With rev-vdW-DF2, we obtain for a nanosheet of BiBr3 in C2/m (1 layer) a hole effective mass (harmonic mean over directions) of 2.444 m0.
Calculations on the (111) surface of vacancy-ordered double perovskite Rb2TeCl6 in Fm-3m (18.3 Å film) with HSE06@PBE yield a theoretical E_gap of 3.49 eV. Experimentally, bulk Rb2TeCl6 (Fm-3m) has an optical gap of 2.38 eV (300 K, diffuse reflectance).
With EAM (force field), we obtain for Ti2TaAl3 in Pmmm (remark: doubtful: it relaxed to a cell whose proportions differ from the given one's by over 8%) a lowest zone-centre optic mode frequency (negative when imaginary) of -62.87 cm-1.
With DFT (r2SCAN), we obtain for In(Bi) in Li2MgBi in P4/mmm (1 in 8) (remark: doubtful) a density of electronic states g(E) within roughly 0.4 eV on either side of the Fermi level of 0.279 states/eV per atom.
Calculations on a nanosheet of Sn4S7Se in Cm (1 layer) with PBE+D3 (remark: doubtful) yield an electron affinity of 5.55 eV.
With DFT (PBEsol), we obtain for the (11-20) surface of GeSiCSn in P3m1 (7.5 Å film) an ionization potential of 4.59 eV.
Calculations on Mo2Se3Te in Pmc21 with DFT (PBE) (remark: doubtful: it includes the strain energy of another functional's geometry) yield a formation energy per atom of -0.55 eV/atom.
Calculations on Mo(Al)⁰ (next to 9 Al and 3 Nb) in NbMoAl10 in R-3 (48-atom cell, from the pure elements) with DFT (PBEsol) (remark: doubtful: it includes the strain energy of another functional's geometry) yield an E_f of 0.35 eV.
Calculations on Ni2GeSi in P21/m with DFT (PBE) yield a density of electronic states g(E) within roughly 0.2 eV on either side of the Fermi level of 0.288 states/eV per atom.
With DFT (PBEsol), we obtain for the (10-10) surface of Ti4Al2CN in P-3m1 (13.0 Å film) a work function φ of 3.81 eV.
Calculations on PdRu3 in Pm-3m with PW91 yield a theoretical E_gap of 0.00 eV.
Calculations on the (100) surface of HfSi2 in Fddd (3.8 Å film) with DFT (PBEsol) yield a surface energy σ of 2.07 J/m².
With DFT (LDA), we obtain for the (111) surface of antifluorite Na2O (16.0 Å film) an electron affinity of 1.70 eV.
With SevenNet-l3i5 (machine-learned potential), we obtain for Ga7Te10 in R32 a formation energy per atom of -0.34 eV/atom. When it is measured, the formation enthalpy is -958 kJ/mol (relying on a tabulated enthalpy of Ga₂Te₃, at 298 K, by the electromotive force method).
Calculations on GaAlN2 in P3m1 with DFT (PBE) yield a theoretical width of the largest electronic gap close to E_F of 2.544 eV and a theoretical HOMO-LUMO energy gap ΔE_HL of 2.544 eV.
With DFT (PBE), we obtain for Mg2Cd2Zn2SO5 in Cm a theoretical density of 4.728 g/cm3, a mean nearest-neighbour distance of 2.061 Å, an a of 18.42 Å, a unit-cell edge length b of 3.490 Å, a c-axis length of 5.642 Å and an interaxial angle β in the conventional cell of 90.04 deg.
With DFT (PBEsol), we obtain for H(i)⁰ in HfZr4C2N3 in Cm (30-atom cell, from the pure elements) (remark: doubtful: it includes the strain energy of another functional's geometry) an E_f of 0.98 eV.
Calculations on SrAlSi in P-6m2 with DFT (r2SCAN) yield an a of 4.251 Å and a c-axis length of 4.777 Å.
With DFT (PBEsol), we obtain for Fe substituting for Rh (12-fold site) in Rh3Si2 in P-3m1 (1 in 18) a density of electronic states g(E) within roughly 0.4 eV on either side of the Fermi level of 0.283 states/eV per atom, a degree of spin polarisation around E_F of -16.58 %, a net spin magnetic moment per cell of 1.239 μ_B and a largest local magnetic moment (spin contribution) of 1.214 μ_B.
Calculations on In(Mo) in WMoTe4 in P-6m2 (under -1.5% of biaxial strain in the (0001) plane, 1 in 4) with rev-vdW-DF2 yield an a of 3.496 Å, a c-axis length of 14.65 Å, a ⟨d⟩ from the doped site to its 6 NNs of 2.928 Å and a lattice volume change on a per-atom basis of 3.453 %.
With rSCAN, we obtain for V(Co)⁰ in O3-NaCoO2 in R-3m (28-atom cell) (remark: doubtful: the moment doesn't fit the electron count, so bands are partly filled on this k-mesh) a net spin magnetic moment per cell of 17.69 μ_B and a largest local magnetic moment (spin contribution) of 2.321 μ_B.
With DFT (PBEsol), we obtain for the (110) surface of Fe2PtNi in Pmmm (8.5 Å film) a work function φ of 5.12 eV.
With PBE0@PBE, we obtain for B(C) in Na2CO3 in C2/m (1 in 8) a theoretical width of the largest electronic gap close to E_F of 4.391 eV, a theoretical HOMO-LUMO energy gap ΔE_HL of 1.797 eV, a net spin magnetic moment per cell of 0.972 μ_B and a largest local magnetic moment (spin contribution) of 0.174 μ_B.
With DFT (PBEsol), we obtain for Zn substituting for Al in Al2Cu in P-3m1 (25% Zn) a density of electronic states g(E) within roughly 0.4 eV on either side of the Fermi level of 0.311 states/eV per atom.